DFT-PBEsol run on NiAgIn (P63/mmc) finished: mean atomic volume = 16.1 A^3/atom
PET-OMat-S (machine-learned potential) run on NbRuCo (Imma) finished: bulk modulus K = 232 GPa
PET-OMAD-S (machine-learned potential) run on Ti2TaRu3 (Cmmm), under +0.75% shear between [001] and [100] finished: strain energy = 0.256 meV/atom, σ_shear = 0.709 GPa
RPBE run on ScGa2BP4 (Pm), at 8 GPa finished: effective mass of electrons = 0.52 m0
CHGNet 0.3.0 (machine-learned potential) run on NbBi2O6 (Pbca), at 5 GPa finished: mean atomic volume = 13.4 A^3/atom; vs experimental value: NbBi2O6 (Pbca) at ambient pressure: volume = 13.63 Å³/atom (295 K, diffraction)
DFT-r2SCAN run on rock-salt scandium arsenide finished: bulk modulus K = 92 GPa
PET-MAD-S 1.6 (machine-learned potential) run on ordered Ga0.2Al0.8P (I-4m2), +1% biaxial strain parallel to (001) finished: mean atomic volume = 20.7 A^3/atom
PET-OMat-S (machine-learned potential) run on ordered Ga0.5In0.5N (P3m1), at 0.5 GPa finished: lowest ω_opt(Γ) (< 0 if imaginary) = 111.1 cm^-1
DFT-PBE run on Cd3Mg3S4Se2 (P3m1) finished: effective mass of electrons = 0.18 m0
DFT-PBE run on Pt3PdGeSi3 (Pm) finished: mean density of states in a window of roughly ±0.2 eV centred on EF = 0.265 states/eV per atom
DFT-PBE run on In2BAs3 (P3m1), (0001) biaxial strain, ε∥ = +3%, ε⊥ = 0 (remark: doubtful) finished: strain energy = 15.58 meV/atom
HSE03 run on HfSiC2 (P6_3mc) finished: calculated Eg (direct) = 1.576 eV
AM05 run on Li6CoMnN4 (I222), +0.75% biaxial strain in the (001) plane (remark: doubtful) finished: mean density of states in a window of roughly ±0.4 eV centred on EF = 0.401 states/eV per atom
DFT-PBEsol run on HfZrO4 (P-4m2), +1.6% uniaxial strain along [001] finished: mean transverse normal strain = -0.170 %
PET-OMat-S (machine-learned potential) run on Mg2PdZn (P4/mmm), +0.5% axial strain in the [001] direction finished: lowest ω_opt(Γ) (< 0 if imaginary) = 97.45 cm^-1
DFT (LDA) run on Hg2ZnTe3 (Imm2), -0.75% biaxial strain parallel to (010) finished: strain energy = 0.892 meV/atom, direction-averaged in-plane stress σip (positive for tension) = -0.619 GPa